Simulation summary

compound; symmetry; theory; V/N [Å^3/atom]; experiment
GeC3; P-4m2; GFN1-xTB (tight binding); 8.6; -
wilkmanite (Ni3Se4); C2/m; MACE-MPA-0 (machine-learned potential); 17.0; volume = 16.79 Å³/atom (diffraction)
Ni2GeSi; Pmn21; PBEsol; 12.5; -
RbCd4As3; C2/m; PBE; 28.2; RbCd4As3 (R-3m): volume = 26.70 Å³/atom (200 K, diffraction)
Al2HfMoO8; Cm; PBEsol; 11.9; -
Co4PdPtNi8; P2/m; EAM (force field); 11.6; -
ZnHgS2; Cm; PBE; 23.3; -
BiSbTe3; R3m; PBE+D3; 33.4; -
Mg3ZnO4; R-3m; rigid-ion Morse (force field); 9.4; -
TaNbWC3; I4mm; LDA; 10.5; -
InGaScAlO6; Cm; MACE-MPA-0 (machine-learned potential); 12.2; -
VNbO4; Pmn21; SevenNet-l3i5 (machine-learned potential); 11.7; -
YbMg2Sb2; P-3m1; PBEsol; 27.4; volume = 28.24 Å³/atom (diffraction)
In2TeSe; P63mc; rev-vdW-DF2; 33.2; -
Zn3CdTe4; P-43m; LDA; 28.5; -
LaB2O4Cl; P-1; PBEsol; 13.3; volume = 13.53 Å³/atom (diffraction)